First-principles data

* CsI3 (Pnma): PBE+D3(BJ) (remark: doubtful: it includes the strain energy of another functional's geometry) heat of formation -1.17 eV/atom; vs lab value: formation enthalpy = -361 kJ/mol, or -0.935 eV/atom (orthorhombic)
* Si2ZrTiO8 (Pmm2, orthorhombic): vdW-DF-cx heat of formation -3.08 eV/atom
* Y2CN3Br (Cmmm): GGA-PBE heat of formation -1.34 eV/atom
* Ir3RuSi8 (Cmmm, orthorhombic): PET-OMAD-S (machine-learned potential) heat of formation -0.51 eV/atom
* Au2SrO4 (I4_1/a, tetragonal): revPBE heat of formation -0.99 eV/atom
* CuInSe2 (R3m): GGA-PBEsol heat of formation -0.36 eV/atom; vs lab value: CuInSe2 (I-42d): formation enthalpy = -200 kJ/mol, or -0.52 eV/atom
* BiSrBa (Imm2, orthorhombic): PBE+D3 (remark: doubtful: it includes the strain energy of another functional's geometry) heat of formation -0.78 eV/atom
* PbMgLi2 (P6_3/mmc, hexagonal): GGA-PBEsol heat of formation -0.25 eV/atom
* In4Ga4As4Bi3Sb (R3m, rhombohedral): LDA heat of formation -0.11 eV/atom
* TaTiSiGe (Pmm2, orthorhombic): GGA-PBE heat of formation -0.32 eV/atom
* BaSrTi2O6 (BST 50/50) (Fm-3m, cubic): r²SCAN heat of formation -3.45 eV/atom
* ZnGa2S4 (I-42m): GGA-PBEsol heat of formation -0.75 eV/atom
* VZr3N4 (Cmmm, orthorhombic): GGA-PBEsol heat of formation -1.67 eV/atom
* ReMoTa2S4Te4 (Pm, monoclinic): GGA-PBEsol (remark: doubtful: it includes the strain energy of another functional's geometry) heat of formation -0.64 eV/atom
* HfTiZr2O8 (P-42m): LDA (remark: doubtful: it includes the strain energy of another functional's geometry) heat of formation -3.80 eV/atom
* AlGa2In2PAs4 (Cm, monoclinic): r²SCAN heat of formation -0.46 eV/atom
* SnGeSb4Te8 (Cm, monoclinic): PET-OMat-S (machine-learned potential) (remark: doubtful: it includes the strain energy of another functional's geometry) heat of formation -0.13 eV/atom
* InSbTe3 (R3m, rhombohedral), nanosheet, 1 monolayer: PET-OMat-S (machine-learned potential) (remark: doubtful: it includes the strain energy of another functional's geometry) heat of formation -0.19 eV/atom
* SnHfZrPb3O9 (Pm, monoclinic): r²SCAN heat of formation -2.42 eV/atom
* Ir5NiPd2Si8 (Cm, monoclinic): GGA-PBE (remark: doubtful: it includes the strain energy of another functional's geometry) heat of formation -0.63 eV/atom
* Ta2BP (R-3m, rhombohedral): SevenNet-l3i5 (machine-learned potential) heat of formation -0.72 eV/atom
* wurtzite magnesium telluride: MACE-MPA-0 (machine-learned potential) heat of formation -0.91 eV/atom; vs lab value: formation enthalpy = -208 kJ/mol, or -1.08 eV/atom (powder, tabulated experimental enthalpy)
* Na2KCs (P4/mmm, tetragonal): GGA-PBE heat of formation 0.03 eV/atom
* SnPb2S3 (P2_1/m, monoclinic): TPSS (remark: doubtful: it includes the strain energy of another functional's geometry) heat of formation -0.54 eV/atom